Simulation summary

PBEsol run on Cd2Sn4S3Se3 (space group P2/m) finished: formation enthalpy = -0.4 eV atom⁻¹
PBE run on hcp Y (space group P63/mmc), at 4 GPa finished: bulk resistivity × MFP, basal plane = 13.12 10⁻¹⁶ Ω m², out-of-plane (c-axis) ρλ product = 5.805 10⁻¹⁶ Ω m²
PBE run on Pb2NbTiO6 (space group Pmm2) finished: crystallographic density Dx = 8.228 g/cm^3, average nearest-neighbour interatomic distance = 2.115 angstrom, cell length a = 4.037 angstrom, b = 8.072 angstrom, cell parameter along the c axis = 4.033 angstrom, mean distance d_avg of the 6 nearest atoms from the Nb site = 2.022 angstrom
PBE run on ferroelectric lithium metatantalate finished: formation enthalpy = -2.7 eV atom⁻¹; vs experimental value: formation enthalpy = -1416 kJ/mol (rhombohedral, powder, 298 K, oxide melt solution calorimetry with thermochemical cycle)
MACE-MPA-0 (machine-learned potential) run on Ge3Sn (space group P3m1) finished: volume = 26 A^3/atom
PET-OMAD-S (machine-learned potential) run on rhombohedral ScCuO2, [0001] axis strained uniaxially by +1.2% finished: volume = 13 A^3/atom; vs experimental value: unstrained ScCuO2 (R-3m): volume = 12.75 Å³/atom (diffraction)
r2SCAN+SOC run on In2Sc4N3Sb3 (space group P3m1) finished: electronic DOS in a window of about ±0.4 eV centered on the Fermi energy = 0.404 states/eV per atom
PBE run on W3MoSe8 (space group P-6m2) finished: calculated minimum vertical band gap = 1.244 eV
PBE run on defect chalcopyrite cadmium gallium telluride, [001] axis strained uniaxially by -1.5% finished: strain energy = 0.668 meV atom⁻¹, uniaxial normal stress (compression negative) = -0.365 GPa
PBE run on C (space group Ia-3) finished: calculated minimum vertical band gap = 2.372 eV; vs experimental value: C (Fd-3m): smallest direct gap = 7.06 eV (extrapolated to 0 K, by spectroscopic ellipsometry, on type IIa diamond, or 7.14 eV by another analysis of the spectra)
PBEsol run on Hg2Zn2SeSTe2 (space group P3m1) finished: volume = 27 A^3/atom
PBEsol run on Ga3NPAs (space group P3m1), +1.2% equibiaxial strain in (11-20) finished: ε⊥ (normal to the (11-20) plane) = -0.897 %
PBEsol run on β-trisilicon tetranitride, at 2.5 GPa finished: volume = 10 A^3/atom; vs experimental value: Si3N4 (P63/m) at ambient pressure: volume = 10.42 Å³/atom (diffraction)
LDA run on ErPtCu4 (space group F-43m) finished: crystallographic density Dx = 12.65 g/cm^3, average nearest-neighbour interatomic distance = 2.557 angstrom, cell length a = 6.866 angstrom, mean distance d_avg of the 16 nearest atoms from the Er site = 2.879 angstrom
PBE+D3(BJ) run on NbMoSe3S (space group P3m1), +3% equibiaxial strain in (0001) finished: cell length a = 3.422 angstrom, cell parameter along the c axis = 12.28 angstrom, crystallographic density Dx = 6.104 g/cm^3, average nearest-neighbour interatomic distance = 2.539 angstrom, smallest first-neighbour distance of sulfur = 2.475 angstrom, maximum distance from S to its first-shell neighbors = 2.475 angstrom
LDA run on MgSb (space group Pbca) finished: crystallographic density Dx = 4.440 g/cm^3, average nearest-neighbour interatomic distance = 2.803 angstrom, cell length a = 6.216 angstrom, b = 8.396 angstrom, cell parameter along the c axis = 8.375 angstrom, mean distance d_avg of the 5 nearest atoms from the Mg site = 2.923 angstrom
SCAN run on CaPd2Ge2 (space group I4/mmm) finished: electronic DOS in a window of about ±0.2 eV centered on the Fermi energy = 0.495 states/eV per atom
PET-OMat-S (machine-learned potential) run on TaPtTe4 (space group C2/m) (remark: doubtful: it includes the strain energy of another functional's geometry) finished: formation enthalpy = -0.2 eV atom⁻¹
PBEsol run on Fe4Co3Pt (space group Cmmm), +2% uniaxial strain along [010] finished: cell length a = 6.220 angstrom, b = 7.850 angstrom, cell parameter along the c axis = 3.843 angstrom, crystallographic density Dx = 10.54 g/cm^3, average nearest-neighbour interatomic distance = 2.441 angstrom, smallest first-neighbour distance of iron = 2.383 angstrom
PBE run on CaH4ZnO4, sheet finished: thickness between the outermost atoms = 4.124 angstrom, cell length a = 3.432 angstrom, b = 5.912 angstrom, mean distance d_avg of the 6 nearest atoms from the Zn site = 2.185 angstrom
PBE run on SnGeO4 (space group F-43m) finished: CBM effective mass = 0.27 m0
PBEsol run on L12 Pt3Ga (space group Pm-3m) finished: crystallographic density Dx = 18.49 g/cm^3, average nearest-neighbour interatomic distance = 2.750 angstrom, cell length a = 3.889 angstrom, mean distance d_avg of the 12 nearest atoms from the Ga site = 2.750 angstrom; vs experimental value: a = 3.892 Å (γ', AuCu3 type)
PBE+U run on V3SiO8 (space group I222) finished: max. atomic spin moment ms = 1.170 Bohr magnetons
CHGNet 0.3.0 (machine-learned potential) run on CsScMo2O8 (cesium scandium double molybdate) (space group P-3m1) finished: shear modulus (VRH average) = 11.07 GPa, Young's modulus (Voigt–Reuss–Hill average) = 27.35 GPa, elastic stiffness c11 = 56.23 GPa, elastic stiffness c12 = 18.14 GPa, elastic stiffness c13 = 7.14 GPa, elastic stiffness c33 = 14.63 GPa